DFT results

Compound; Space group; Theory; Result; experiment
VS; No. 63; PBE+D3(BJ)-ATM; atomic volume 13 Å³/atom; VS (P63/mmc): volume 14.21 Å³/atom (diffraction)
NbScGe4; No. 22; PET-OMAD-S (machine-learned potential); lowest q = 0 optical phonon frequency ν_opt (minus sign if imaginary) 92.20 1/cm; -